Computed values

compound	symmetry	system	experiment	theory	remark	result
Sn4S5SeTe2	Pm	substitutional oxygen impurity at the sulfur site (OS) (site 3 of 5), 1 in 10	-	HSE06+D3(BJ)	-	DOS within ~0.4 eV of EF 0.133 states/eV per atom
AlB2N3	P63/mcm	ultrathin sheet, 5 layers	-	HSE	-	electron affinity (EA) 1.55 eV
Na2LiCoH6	P-3m1	-	-	MACE-MPA-0 (machine-learned potential)	-	bulk modulus 32 GPa
RuIr4	R-3m	-	-	optPBE-vdW	-	calculated band gap Eg 0.00 eV
Sr2Pd6Ga	C2/m	-	-	GGA-PBEsol	-	DOS within ~0.4 eV of EF 0.390 states/eV per atom; GH 36.66 GPa; Young's modulus (Voigt–Reuss–Hill average) 98.45 GPa; frequency of the highest optical mode at Γ in the computed cell 253.9 cm-1; Poisson's ratio νH in the Hill approximation 0.343; longitudinal sound speed in the polycrystalline material 4.181 km/s
InAlS2	Ima2	-	-	LDA	-	calculated smallest direct gap 1.759 eV
WMoS3Se	C2/m	ultrathin sheet, 1 layer	-	r2SCAN+rVV10	doubtful	IP 5.69 eV
Mn2PdNi9	P4/mmm	Fe substituting for Mn, 12.5% Fe	-	GGA-PBEsol	-	DOS within ~0.4 eV of EF 1.297 states/eV per atom; spin polarisation in the vicinity of the Fermi level -15.75 %; net μ_spin per cell 45.95 Bohr magnetons; highest spin magnetic moment among all atomic sites 3.104 Bohr magnetons
chalcopyrite ZnSnAs2	I-42d	-	-	r²SCAN	-	bulk modulus 63 GPa
K2AuAgO4(010) slab	Amm2	4.3 Å film	-	LDA	-	IP 3.74 eV
CoNi3Si4	R3	neutral silicon on the nickel site (SiNi), 32-atom cell	-	r²SCAN	-	mean outward displacement of first-shell atoms from the defect site 0.032 Å; maximum change in position of a host atom 0.249 Å
Ti2FeCoSb2	R3m	neutral antimony vacancy (VSb) (next to 1 Co and 3 Fe), 24-atom cell	-	PBEsol+DMFT	-	largest persistent d-electron local moment in the paramagnet 1.194 Bohr magnetons; highest instantaneous on-site magnetic moment of the d electrons 2.050 Bohr magnetons
VRu2Ga	P42/mmc	-	-	GGA-PBEsol	-	DOS within ~0.4 eV of EF 0.481 states/eV per atom
ZnAl2O4 spinel	Fd-3m	substitutional selenium impurity at the aluminum site (SeAl), 1 in 16	-	WC	-	net μ_spin per cell 1 Bohr magnetons; highest spin magnetic moment among all atomic sites 0.282 Bohr magnetons
TiTaRuAl5	P4/mmm	neutral hydrogen interstitial (H_i), 32-atom cell	-	GGA-PBEsol	-	DOS within ~0.4 eV of EF 0.613 states/eV per atom
enargite Cu3AsS4	-	substitutional iron impurity at the arsenic site (FeAs), 1 in 4	-	optPBE-vdW	doubtful: it includes the strain energy of another functional's geometry	substitutional energy -0.80 eV
Li2TlAsS4	I-42m	(100) surface, 6.6 Å film	-	r2SCAN+SOC	-	calculated band gap Eg 2.28 eV
Cs2NaErF6	I4/mmm	substitutional rubidium impurity at the cesium site (RbCs), 1 in 6	-	r2SCAN-L	not the ground state; doubtful: a reported test of magnetic order or of stability may not show what is said of it	net μ_spin per cell 9 Bohr magnetons
CaPtGa2(010) slab	Cmcm	5.0 Å film	-	GGA-PBEsol	doubtful	DOS within ~0.2 eV of EF 0.782 states/eV per atom
Hf2Ni3Cu4	C2/m	substitutional scandium impurity at the hafnium site (ScHf), 1 in 8	-	r²SCAN	-	substitutional energy -0.04 eV
Ga4GeSb2Te	I-42m	(100) surface, 6.0 Å film	-	HSE	-	average distance from each atom to its closest neighbor 2.546 Å; film thickness measured between the outermost atomic centers 3.729 Å; shortest interatomic contact 2.454 Å
TiNbSi4	C2/m	substitutional tungsten impurity at the niobium site (WNb), 16.7% W	-	GGA-PBEsol	-	DOS within ~0.4 eV of EF 0.429 states/eV per atom
TlMnAsI6(11-20) slab	P312	3.7 Å film	-	HSE	-	magnetization M 0.56 μB per atom
SiBiSe3	R-3	substitutional indium impurity at the silicon site (InSi), 1 in 6	-	r2SCAN+D3(BJ)	-	substitutional energy 0.70 eV
BaPdZn2	Cmcm	(001) surface, 11.3 Å film	-	r2SCAN+SOC	-	vacuum work function 3.46 eV
SnTeS4	C2/m	sheet, 3 layers	-	SG4	-	average electron effective mass 0.40 mₑ
In6Sn7(0001) slab	R-3m	10.1 Å film	-	TASK	doubtful	vacuum work function 3.85 eV
TaIr(110) slab	P4/mmm	10.1 Å film	-	optB86b-vdW	-	vacuum work function 4.82 eV
FeSb2(010) slab	Pnnm	16.1 Å film	bulk FeSb2 (marcasite, Pnnm): band gap 0.03 eV (electrical transport)	GGA-PBEsol	-	calculated band gap Eg 0.00 eV
ilmenite-type ZnSnO3	-	substitutional iron impurity at the tin site (FeSn), 1 in 8	-	r²SCAN	-	net μ_spin per cell 4 Bohr magnetons; highest spin magnetic moment among all atomic sites 3.414 Bohr magnetons
La2PbI2	R-3m	ultrathin sheet, 1 layer	-	HSE06+D3	-	electron affinity (EA) 3.99 eV
TiCrN	P4/nmm	(100) surface, 7.3 Å film	-	LDA	-	magnetization M 0.00 μB per atom